DFT results

With r²SCAN, we obtain for monoclinic Cu1 Mg4 (space group C2/m) a bulk modulus K of 44 GPa.
With r²SCAN, we obtain for Zn2GeSe4 (space group I-42m) a r2SCAN-calculated ε_inf of 6.70.
With r²SCAN+U, we obtain for the rhombohedral Fe1 Mg1 O12 P3 Ti1 (01-12) surface (space group R3c) a surface energy per unit area of 0.82 J/m².
With r²SCAN, we obtain for WMo4 (space group C2/m) an elongation of the equilibrium crystal shape of 1, a degree of flatness of the equilibrium particle shape of 1.01, a ⟨γ⟩_Wulff of 3.193 J/m², a formation energy of a 5-nanometer particle of 0.391 eV/atom and a Wadell sphericity of the Wulff polyhedron of 0.96.
Calculations on the tetragonal Nb2 Zr1 (110) surface (space group I4/mmm) (sites: 1) with RPA, on RPBE's structures yield a ΔE_H* (RPA) of -0.98 eV.
Experiment gives CdTe (F-43m) a work function of 5.7 eV (p-type). With r²SCAN+rVV10, we obtain for the rocksalt cadmium telluride (100) surface (space group Fm-3m) an E_vac − EF of 5.05 eV.
As measured, RuSe2 (Pa-3) has a band gap of 0.76 eV (single crystal, optical absorption). With HSE, we obtain for cubic RuSe2 (ruthenium diselenide) (space group Pa-3) a calculated band-gap energy of 1.26 eV.
Calculations on tetragonal In2 Rh1 (space group P4/mmm) with r²SCAN yield a formation energy of -0.42 eV/atom.
With r²SCAN, we obtain for orthorhombic Ni2 Pb1 Zr2 (space group Cmmm) a calculated band-gap energy of 0.00 eV.
Calculations on a neutral Va_O center in orthorhombic V6O13 (hexavanadium tridecaoxide) (space group Fmmm) with r²SCAN yield a net magnetic moment of the vacancy supercell relative to the pristine supercell of 0.91 Bohr magnetons.
With DFT (HSE06), we obtain for monoclinic Fe1 Nb1 Te3 (space group P2_1/m) (start: HSE06) a HSE06 band gap before the G0W0 quasiparticle correction of 0.49 eV.
With r²SCAN+rVV10, we obtain for the triclinic Hf7 O16 Ti1 (01-1) surface (space group P1) (remark: may be polar) a surface energy per unit area of 1.74 J/m².
Calculations on a Ge_N center in beta-silicon nitride (space group P6_3/m) with r²SCAN, against HSE06's band edges yield a depth of the donor charge transition level from the CBM of 2.31 eV, an acceptor ionization energy ΔEA from the valence band edge of 4.30 eV, a depth ΔE of the deepest defect level from the closer of Ec and Ev of 2.31 eV, a defect emission peak energy of 3.55 eV and a classical capture barrier height in the configuration coordinate diagram of 4.17 eV.
With r²SCAN, we obtain for rhombohedral Ge3 Te4 (space group R-3m) a bulk modulus K of 30 GPa.
With derived from HSE06, and from the study of self-trapping (r²SCAN+rVV10, with the carrier's self-interaction removed), with any spin-orbit correction, we obtain for orthorhombic Cs2S2 (dicesium disulfide) (space group Immm) a calculated bandgap with any SOC correction, minus the depth of the hole polaron level of 1.89 eV.
With r²SCAN, we obtain for trigonal Fe1 Mn5 (space group P-3m1) a maximum on-site magnetic moment of 3.81 Bohr magnetons, a μ_0M_s of 0.32 T, an absolute spin polarisation at the Fermi level of 20 % and an E(lowest non-FM order) − E(FM) of -174 meV per magnetic atom.